BHfN2Cl in I-4m2, No. 119
functional: DFT (LDA)
remark: without LO-TO splitting
highest optical phonon frequency at Γ: 1682 cm-1

ordered GaSe0.5S0.5, 2D sheet
functional: DFT-r2SCAN
remark: doubtful
CBM depth below vacuum: 3.72 eV

MgScGaSnN4 in Pm, +3.6% biaxial strain in the (100) plane
functional: HSE06+D3(BJ)-ATM
calculated lowest direct bandgap: 2.120 eV

TiSiO4 (titanium orthosilicate) in P63, No. 173
functional: DFT-PBEsol
remark: doubtful
direction-averaged hole mass mh (harmonic mean): 1.780 m_0

TiCo2Al in P4/mmm, +3% biaxial strain in the (110) plane
functional: DFT-PBE
mean carrier speed at the Fermi energy: 2.793 10⁵ m/s
spin polarisation of the electronic states near the Fermi level: 50.83 %
E(ε) − E(0): 19.48 meV/atom

Ge3N2 in R3m
functional: PET-OMat-S (machine-learned potential)
lowest q = 0 optical phonon frequency ν_opt (minus sign if imaginary): -78.23 cm-1

Ge2SSe in Cc
functional: WC
remark: doubtful: it includes the strain energy of another functional's geometry
ΔE relative to the Pmn21 configuration: -0.465 meV/atom

Pt2Si (diplatinum silicide) in P63/mmc, No. 194, under an applied pressure of 6 GPa
functional: DFT-PBEsol
mean atomic volume: 14.2 Å^3/atom
expt.: Pt2Si (I4/mmm) at ambient pressure: volume = 15.49 Å³/atom (diffraction)